Simulation summary

GeSi13 (R3, rhombohedral) was studied in DFT (PBEsol), where its lowest optical phonon at the zone centre (negative if imaginary) equals 131.2 cm⁻¹, its mean electronic relative permittivity equals 13.54 and its long-wavelength refractive index (mean over directions) equals 3.680. Within TPSS, Hf2MoWSi8 (C222, orthorhombic) (remark: doubtful: it includes the strain energy of another functional's geometry) is found to have a formation energy of -0.46 eV per atom. LaZrAl8 (C2/m, monoclinic) was studied in TPSS, where its density of states within about 0.2 eV of the Fermi level equals 0.534 states/eV per atom. Sc4InAl2N7 (R3m, rhombohedral) was studied in PET-OMat-S (machine-learned potential), where its lowest optical phonon at the zone centre (negative if imaginary) equals 79.62 cm⁻¹. Within DFT-LDA, YSiGeNbS8 (I-4m2, tetragonal) is found to have a lattice constant a of 8.253 Å, a lattice constant c of 7.404 Å, a density of 3.549 g/cm³, a mean distance to the nearest neighbour of 2.241 Å, a shortest distance from Nb to its first shell of neighbours of 2.540 Å and a longest distance from Nb to its first shell of neighbours of 2.599 Å. Within DFT (PBE), Ag3AuIn4N4I4 (C2, monoclinic) (-1.2% uniaxial strain along [010]) is found to have a longest distance from Au to its first shell of neighbours of 2.102 Å and a mean transverse strain of 0.316 %. Within DFT (PBEsol), WC-type TaC is found to have a density of 14.13 g/cm³, a mean distance to the nearest neighbour of 2.258 Å, a lattice constant a of 3.025 Å, a lattice constant c of 2.862 Å and a mean distance from the C site to its 6 nearest neighbours of 2.258 Å. As measured, TaC (NaCl type, Fm-3m) has a density of 14.5 g/cm³ (X-ray density). CuAu-ordered AlGaAs2 (P-4m2) (+3% biaxial strain in the (110) plane, other dimensions held) was studied in GW (G0W0@LDA), where its calculated band gap equals 0.72 eV. Within MACE-MPA-0 (machine-learned potential), Sr2BiNbO6 (P4/mmm) is found to have a formation energy of -2.45 eV per atom. Sc5Al3N8 (R-3m, rhombohedral) (at 8 GPa) was studied in r2SCAN meta-GGA, where its change in volume equals -3.196 %. CsCr2O6 (Fd-3m, cubic) was studied in DFT (PBE), where its formation energy equals -1.61 eV per atom. SnGe3Se4 (C2/m) (+0.5% biaxial strain in the (001) plane) was studied in PET-OMat-S (machine-learned potential), where its energy relative to the unstrained cell equals 0.351 meV/atom and its mean in-plane stress, positive in tension equals 0.459 GPa. Within DFT-LDA, TaNbN2 (Imm2) (-1.5% biaxial strain in the (001) plane) is found to have a volume of 10.2 Å³ per atom. Within DFT (PBEsol), HfTi2VO8 (Pmmm) (remark: doubtful: the average over energy may be far from the value at the Fermi level itself, and can even change the other way) is found to have a density of states within about 0.4 eV of the Fermi level of 0.255 states/eV per atom. Within r2SCAN meta-GGA, Y2In3BN6 (Cm, monoclinic) is found to have a calculated band gap of 0.89 eV. Within r2SCAN meta-GGA, CoNbSe4 (P-6m2, hexagonal) (-1.5% biaxial strain in the (0001) plane) is found to have a calculated band gap of 0.00 eV. SiO2 (P1) was studied in non-SCC DFTB (tight binding), where its volume equals 16.2 Å³ per atom. Experimentally, it has a volume of 14.74 Å³/atom (diffraction). SnTiN2 (R-3m) (at 15 GPa) was studied in WC (remark: doubtful), where its density of states within about 0.2 eV of the Fermi level equals 0.171 states/eV per atom. Within DFT (PBEsol), Ag2Ni3Sn2 (C2/m) (-3.6% biaxial strain in the (001) plane, other dimensions held) is found to have a density of states within about 0.2 eV of the Fermi level of 0.567 states/eV per atom, an energy relative to the unstrained cell of 34.05 meV/atom and a mean in-plane stress, positive in tension of -9.876 GPa. Within GFN1-xTB (tight binding), W4S3Se5 (P3m1, trigonal) (+3% biaxial strain in the (0001) plane) is found to have a calculated smallest direct gap of 1.135 eV. Within DFT-LDA, CaZrMn2Co2 (Imm2, orthorhombic) (+2% biaxial strain in the (001) plane) is found to have a net magnetic moment of 0.72 μB per atom. Li2PdAu (Fm-3m, cubic) was studied in rVV10, where its bulk modulus equals 69 GPa. Within DFT (PBEsol), KLaZr2O6 (Amm2, orthorhombic) (on the lattice of KLaTi2O6) is found to have a calculated smallest direct gap of 3.263 eV. Within LAK, AlBP2 (C2/m, monoclinic) (at 2 GPa) is found to have a density of states within about 0.2 eV of the Fermi level of 0.222 states/eV per atom.